First-principles data

DFT-LDA predicts that a free-standing 2D crystal of W2Se3Te (+3.2% biaxial strain in its plane) has a calculated band gap of 1.04 eV.
Measurements on In0.5Ga0.5N (alloy, wurtzite, P63mc) find a band gap of 1.75 eV (film, 295 K, optical absorption). HSE06@PBE predicts that InGaN2 (P3m1) (+1.2% biaxial strain in the (0001) plane) has a calculated band gap of 1.25 eV.